DFT results

Calculations on Mg4ZrSiO8 (space group No. 12) with PBEsol yield a density of 3.801 g/cm³, a mean distance to the nearest neighbour of 1.901 Å, a lattice constant a of 10.36 Å, a lattice constant b of 5.924 Å, a lattice constant c of 6.006 Å and a β of the conventional cell of 125.2 °. Calculations on TaRe3S4Te4 (space group No. 160) with r2SCAN yield a density of 8.535 g/cm³, a mean distance to the nearest neighbour of 2.498 Å, a lattice constant a of 7.099 Å, a lattice constant c of 18.43 Å and a mean distance from the Ta site to its 3 nearest neighbours of 2.362 Å. With PBE, we obtain for Cd7S2Se5 (space group Immm) (Immm order with 29% unlike pairs) a density of 6.467 g/cm³, a mean distance to the nearest neighbour of 2.803 Å, a lattice constant a of 4.000 Å, a lattice constant b of 5.686 Å and a lattice constant c of 28.13 Å. Calculations on HfSn3O8 (space group No. 121) with PBEsol yield a density of 8.110 g/cm³, a mean distance to the nearest neighbour of 2.024 Å, a lattice constant a of 5.044 Å, a lattice constant c of 10.66 Å and a mean distance from the Sn site to its 4 nearest neighbours of 2.026 Å. In the lab, GdAs (Fm-3m) shows a = 5.86 Å (NaCl structure). With PBEsol, we obtain for GdAs (space group Fm-3m) a density of 7.876 g/cm³, a mean distance to the nearest neighbour of 2.903 Å, a lattice constant a of 5.807 Å and a mean distance from the As site to its 6 nearest neighbours of 2.903 Å. With PBE, we obtain for WAlN (space group No. 129) a density of 9.947 g/cm³, a mean distance to the nearest neighbour of 2.347 Å, a lattice constant a of 2.832 Å, a lattice constant c of 9.362 Å and a mean distance from the W site to its 5 nearest neighbours of 2.162 Å. Calculations on LiCoAs (space group No. 129) with PBEsol yield a density of 5.657 g/cm³, a mean distance to the nearest neighbour of 2.431 Å, a lattice constant a of 3.691 Å, a lattice constant c of 6.067 Å and a mean distance from the Co site to its 4 nearest neighbours of 2.318 Å. As measured, YAu2In (Fm-3m) has a = 6.893 Å. Calculations on Heusler YAu2In (space group No. 225) with PBE yield a density of 11.56 g/cm³, a mean distance to the nearest neighbour of 3.032 Å, a lattice constant a of 7.003 Å and a mean distance from the Y site to its 8 nearest neighbours of 3.032 Å. Calculations on CoAuGa2Al2 (space group No. 166) with PBE yield a density of 7.236 g/cm³, a mean distance to the nearest neighbour of 2.436 Å, a lattice constant a of 4.116 Å, a lattice constant c of 21.08 Å and a mean distance from the Ga site to its 7 nearest neighbours of 2.710 Å. As measured, Si (P63/mmc) has a = 3.837, c = 12.586 Å (4-layer polytype, synchrotron X-ray diffraction). As measured, Si (Fd-3m) has a density of 2329 kg/m³ (293 K). With PBE, we obtain for 4H-Si a density of 2.284 g/cm³, a mean distance to the nearest neighbour of 2.364 Å, a lattice constant a of 3.858 Å, a lattice constant c of 12.67 Å and a mean distance from the Si site to its 4 nearest neighbours of 2.367 Å. Calculations on Mn2Ag4GaPb (space group R-3m) with PBE yield a density of 9.203 g/cm³, a mean distance to the nearest neighbour of 2.763 Å, a lattice constant a of 4.669 Å, a lattice constant c of 23.46 Å and a mean distance from the Pb site to its 14 nearest neighbours of 3.140 Å. Calculations on HfSiS4 (space group No. 119) (at 5 GPa) with PBEsol yield a density of 4.463 g/cm³, a mean distance to the nearest neighbour of 2.279 Å and a mean distance from the Si site to its 6 nearest neighbours of 2.292 Å. With r2SCAN, we obtain for LiSrZrNbO6 (space group No. 216) a density of 4.689 g/cm³, a mean distance to the nearest neighbour of 2.163 Å, a lattice constant a of 8.096 Å and a mean distance from the Li site to its 12 nearest neighbours of 2.863 Å. Calculations on BeZnS2 (space group No. 156) with PBEsol yield a density of 3.446 g/cm³, a mean distance to the nearest neighbour of 2.156 Å, a lattice constant a of 3.596 Å, a lattice constant c of 5.959 Å and a mean distance from the S site to its 4 nearest neighbours of 2.216 Å. With PBEsol, we obtain for NiRu (space group No. 123) a density of 11.13 g/cm³, a mean distance to the nearest neighbour of 2.558 Å, a lattice constant a of 2.558 Å, a lattice constant c of 3.642 Å and a mean distance from the Ru site to its 12 nearest neighbours of 2.564 Å. Calculations on PbSi3C4 (space group No. 38) (Imm2 order) with PBEsol yield a density of 5.836 g/cm³, a mean distance to the nearest neighbour of 1.927 Å, a lattice constant a of 3.233 Å, a lattice constant b of 6.505 Å and a lattice constant c of 9.185 Å. Calculations on Sr2HfSnO6 (space group No. 87) with PBEsol yield a density of 7.072 g/cm³, a mean distance to the nearest neighbour of 2.164 Å, a lattice constant a of 5.698 Å, a lattice constant c of 8.221 Å and a mean distance from the Hf site to its 6 nearest neighbours of 2.056 Å. With LDA, we obtain for TiF (space group No. 194) (at 10 GPa) a density of 5.596 g/cm³, a mean distance to the nearest neighbour of 2.250 Å and a shortest distance from Ti to another atom of 2.250 Å. With PBE, we obtain for ScAlSi2O7 (space group No. 5) a density of 3.373 g/cm³, a mean distance to the nearest neighbour of 1.706 Å, a lattice constant a of 6.345 Å, a lattice constant b of 8.227 Å, a lattice constant c of 4.634 Å and a β of the conventional cell of 102.2 °. As measured, TaSi2 (hexagonal, P6222) has a density of 9.14 g/cm³ (theoretical density). Calculations on TaSi2 (space group No. 225) with PBEsol yield a density of 7.273 g/cm³, a mean distance to the nearest neighbour of 2.600 Å, a lattice constant a of 6.005 Å and a shortest distance from Ta to another atom of 2.600 Å. Experimentally, Sb (Pm-3m) has a = 3.16 Å (diffraction). Experimentally, Sb (hexagonal, R-3m) has a density of 6.69 g/cm³ (293 K). Calculations on simple cubic Sb (started as P21/m) with PBEsol yield a density of 7.029 g/cm³, a mean distance to the nearest neighbour of 3.064 Å, a lattice constant a of 3.064 Å and a shortest distance from Sb to another atom of 3.064 Å. In experiments on SnO (cubic or tetragonal), the density is 6.446 g/cm³. With rev-vdW-DF2, we obtain for SnO (space group No. 31) a density of 5.875 g/cm³, a mean distance to the nearest neighbour of 2.149 Å, a lattice constant a of 3.365 Å, a lattice constant b of 5.862 Å, a lattice constant c of 3.860 Å and a shortest distance from Sn to another atom of 2.149 Å. With PBE, we obtain for ordered Mg0.75Cd0.25S (space group No. 215) a density of 2.740 g/cm³, a mean distance to the nearest neighbour of 2.478 Å, a lattice constant a of 5.749 Å and a mean distance from the S site to its 4 nearest neighbours of 2.490 Å. With PBE, we obtain for Na2CuClBr2 (space group No. 156) a density of 3.602 g/cm³, a mean distance to the nearest neighbour of 2.777 Å, a lattice constant a of 4.061 Å, a lattice constant c of 9.838 Å and a mean distance from the Na site to its 6 nearest neighbours of 2.943 Å.